Calculations on YPtAuAg (I-4m2) with PBEsol yield a bulk modulus B of 136 GPa. Calculations on As2Se3 (arsenic(III) selenide) (C2/m) (+3% strain along the [100] axis, no transverse cell relaxation) with HISS yield a calculated bandgap of 1.32 eV. Experimentally, unstrained As2Se3 (phase not stated) has an optical gap of 1.78 eV (single crystal, 298 K, photon energy where absorption coefficient is 100 cm-1). With PBEsol, we obtain for Mg2LaZn2 (Fmmm) an average DOS within approximately ±0.4 eV of the Fermi level of 0.794 states/eV per atom. With HSE06, we obtain for CaZnMg2O4 (Pmm2) a calculated bandgap of 4.18 eV. Calculations on CsKRb2Li4Te4 (I4mm) with r2SCAN yield an ε_s of 8.3. Calculations on HfZr4Cu (P4/mmm) (keeping the HfZr4Ag lattice) with LAK yield a calculated bandgap of 0.00 eV. Calculations on Ni3In2Se2 shandite (under an applied pressure of 16 GPa) with PBEsol (remark: without LO-TO splitting) yield a highest-frequency Γ mode without LO–TO splitting of 388 cm⁻¹. Calculations on zinc-blende SiGe (F-43m) with WC yield a volume per atom of 21.4 A^3/atom. With HSE06, we obtain for InGaPSb (P2_1/m) a volume per atom of 23.1 A^3/atom. Calculations on SrH2S2 (P-3m1) with vdW-DF3-opt2 yield a heat of formation of -1.02 eV/atom. With WC, we obtain for Y2HfIn3 (P4/mmm) a heat of formation of -0.40 eV/atom. With rVV10, we obtain for TaNb2Se6H3 (Cm) (remark: doubtful) an effective mass of electrons of 0.62 m₀. With r2SCAN, we obtain for Ba4O3 (P-43m) a heat of formation of -2.27 eV/atom. Calculations on CuNiO2 (C2/m) (+1% (001) biaxial strain) with PET-OMat-S (machine-learned potential) yield a strain energy of 1.573 meV atom⁻¹ and an average in-plane stress (σ_xx + σ_yy)/2 (tensile > 0) of 2.524 GPa. Calculations on MgZr2Al (P4/mmm) with PBEsol yield a Debye characteristic temperature from elastic data of 371.7 K. Calculations on Ca2IrB (R3m) with mBEEF (remark: doubtful) yield an average v_F of 3.914 10⁵ m/s. Calculations on Ba3ZnCdSb4 (Cm) with SCAN+rVV10 yield a volume per atom of 33.8 A^3/atom. With r2SCAN+rVV10, we obtain for orthorhombic germanium monosulfide (Pnma) a volume per atom of 21.1 A^3/atom. In the lab, it shows a volume of 20.48 Å³/atom (diffraction). With PBEsol, we obtain for SrMgPt2Si2 (P-3m1) (remark: without LO-TO splitting) a highest-frequency Γ mode without LO–TO splitting of 342 cm⁻¹. With PBEsol, we obtain for Zr2PdZn3In2 (P-4m2) an average DOS within approximately ±0.2 eV of the Fermi level of 0.437 states/eV per atom, a Hill shear modulus of 25.34 GPa, an E_Hill of 70.73 GPa, an elastic stiffness constant C11 of 163.1 GPa, an elastic stiffness constant C12 of 70.70 GPa and an elastic stiffness constant C13 of 103.7 GPa. With PET-MAD-S 1.6 (machine-learned potential), we obtain for BeCdZn2Se4 (Cm) (remark: without LO-TO splitting) a highest-frequency Γ mode without LO–TO splitting of 491 cm⁻¹. With optB86b-vdW, we obtain for PtAl (P4/nmm) (remark: doubtful: it includes the strain energy of another functional's geometry) a heat of formation of -0.96 eV/atom. Experiment gives PtAl (P213) a formation enthalpy of -199.9 kJ/mol (quoted from the de Boer and Pretorius compilations). With vdW-DF3-opt2, we obtain for CsIF6 (cesium hexafluoroiodate(V)) (R-3) (-1% (10-10) biaxial strain) a calculated direct gap E_g,dir of 4.026 eV. With PBEsol, we obtain for Cu6SnWSe4S4 (Imm2) (+1.6% (010) biaxial strain) (remark: without LO-TO splitting) a highest-frequency Γ mode without LO–TO splitting of 424 cm⁻¹. With PBEsol, we obtain for Mn3MoCo4 (I4/mmm) (remark: doubtful) a heat of formation of -0.04 eV/atom. Calculations on TiFe2Cr (P4/mmm) with WC yield an average DOS within approximately ±0.2 eV of the Fermi level of 1.179 states/eV per atom, an average v_F of 1.863 10⁵ m/s, a spin polarization near E_F of 69.48 % and a largest on-site spin moment of 0.834 Bohr magnetons. With PBEsol, we obtain for pyrochlore Y2Hf2O7 (Fd-3m) (remark: without LO-TO splitting) a highest-frequency Γ mode without LO–TO splitting of 787 cm⁻¹. With TPSS, we obtain for W3Ru (Pm-3n) (on the lattice of Ta3Ru) an average DOS within approximately ±0.2 eV of the Fermi level of 1.204 states/eV per atom. Calculations on TiV5Al2C4 (P3m1) with PBEsol yield a softest optical mode frequency at q = 0 (negative if unstable) of 83.50 cm⁻¹, a phonon-limited in-plane resistivity ρ_ab at 300 K of 15.56 uOhm cm, a ρ_ph(300 K) along c of 98.78 uOhm cm, a dimensionless electron–phonon coupling λ_el-ph of 0.224 and an electronic mean free path at T = 300 K of 8.739 nm. With r2SCAN+D3(BJ), we obtain for SiGeBi2Se6 (P31m) a heat of formation of -0.43 eV/atom. With OFR2, we obtain for ZnV2O6 (zinc metavanadate) (Amm2) (under an applied pressure of 4 GPa) a volume per atom of 14.0 A^3/atom. Experiment gives ZnV2O6 (C2) at ambient pressure a volume of 11.07 Å³/atom (diffraction). With r2SCAN, we obtain for Ca3As2P (P-62m) (uniaxially strained by +1.5% along [0001]) a strain energy of 1.726 meV atom⁻¹ and an axial stress under uniaxial loading (tensile positive) of 1.440 GPa.